DFT results

Crystal, Space group, System, Functional, Remark, Result, experimental value
shandite-type Pb₂Rh₃Se₂, -, at 8 GPa, DFT (PBE), -, calculated energy gap 0.00 eV, -
Ge3Sn, P21/m, -, r2SCAN meta-GGA, -, "density 5.415 g/cm^3; average distance from each atom to its closest neighbor 2.525 Å; lattice parameter a 6.879 Å; length of lattice vector b 4.135 Å; length of lattice vector c 7.257 Å; ∠(a, c) of the conventional cell 90.12 degrees", -
Ba2TiPbO6, Fm-3m, -, PBE+U, -, volume per atom 14.6 Å³ per atom, -
tin chloride (SnCl₅), -, 2D form, r2SCAN meta-GGA, -, WF 7.16 eV, -
CN₂VZr₂, Immm, -, PET-OMat-S (machine-learned potential), -, volume per atom 11.4 Å³ per atom, -
spinel Al₂CdO₄, -, -, MACE-MPA-0 (machine-learned potential), -, volume per atom 10.8 Å³ per atom, -
TaNbCN, P3m1, -, r2SCAN+rVV10, -, electronic density of states near the Fermi level (within about 0.2 eV) 0.564 states/eV per atom, -
NbOS, Cmmm, at 8 GPa, MACE-MPA-0 (machine-learned potential), -, volume per atom 15.2 Å³ per atom, -
ordered Sn₀.₂₅Si₀.₂₅Ge₀.₅, I4̄2d, +2% uniaxial strain along [001], r2SCAN meta-GGA, -, "strain energy per atom 2.697 meV atom⁻¹; uniaxial stress (+ tensile, − compressive) 1.837 GPa", -
In2Ca2AsSb, P4mm, -, PET-OMAD-S (machine-learned potential), -, lowest ω_opt(Γ) (< 0 if imaginary) 25.83 1/cm, -
ordered GaTe₀.₂₅Se₀.₇₅, P3m1, +1.5% shear strain between [1-100] and [0001], HSE06@PBE, -, "calculated direct gap Eg,dir 1.072 eV", -
Li3VO4, Pnma, -3% uniaxial strain along [001], PET-OMAD-S+D3(BJ) (machine-learned potential), -, volume per atom 10.2 Å³ per atom, unstrained Li3VO4 (Pmn21): volume 10.65 Å³/atom (diffraction)
calcium manganese antimonide (CaMnSb₂), I4/mmm, on the lattice of BaMnSb2, DFT (PBE), -, electronic density of states near the Fermi level (within about 0.2 eV) 0.699 states/eV per atom; spin polarisation near the Fermi level -30.24 %; maximum site-projected spin moment 3.950 Bohr magnetons, -
CCrMoN, R3m, -, DFT (PBE), -, volume per atom 9.7 Å³ per atom, -
W4S5Se3, Pm, "+1% biaxial strain in the (001) plane, other dimensions held", PBE+D3(BJ), -, direction-averaged hole mass mh (harmonic mean) 0.678 m_e; strain energy per atom 2.963 meV atom⁻¹; ⟨σ∥⟩ (tension positive) 2.677 GPa, -
L10 IrV, -, +1.5% biaxial strain in the (001) plane, r2SCAN meta-GGA, doubtful, strain energy per atom 8.806 meV atom⁻¹, -